crystal; space group; system; functional; volume [Å³ per atom]; experiment
R-Nb2O5; C2/m; +1.5% biaxial strain in the (100) plane; r2SCAN+rVV10; 14.2; unstrained Nb2O5 (C2/m): volume 14.64 Å³/atom (diffraction)
TaNb3Co4P4; Pm; -; MACE-MPA-0 (machine-learned potential); 12.8; -
Nb3Se2Te4; P-6m2; -; r2SCAN+rVV10; 26.4; -
USn; R-3m; +2.4% uniaxial strain along [0001]; SOGGA; 22.6; -
Mg2O6SbY; R3; -; LDA; 11.4; -
BeO; Fm-3m; -; PBEsol; 5.9; BeO (P63mc): volume 6.90 Å³/atom (diffraction)
Sc-Cu-Ga compound Sc2CuGa3; P3m1; -; LDA; 16.3; -
In2Ti2O7 (indium titanium oxide); C2/m; +1% biaxial strain in the (001) plane; PBEsol; 13.8; -
La-Pd-Zn compound LaPd4Zn; Cmmm; -; SevenNet-0 (machine-learned potential); 18.6; -
MnSe4Si; C2/m; -; r2SCAN+rVV10; 21.4; -
Ta2MoGe2Si4; C2; at 12 GPa; r2SCAN; 13.8; -
Hg-Cu compound HgCu5; P-62m; -; BEEF-vdW; 14.1; -
SrTiH4; R-3m; at 6 GPa; r2SCAN+SOC; 9.9; -
Ga3Al2N4P; R3m; -; MACE-MPA-0 (machine-learned potential); 12.7; -
O; P42/mnm; at 2 GPa; r2SCAN+D3(BJ); 14.0; -
Ca2F2Te; P-3m1; -1.5% biaxial strain in the (11-20) plane; vdW-DF2; 21.8; -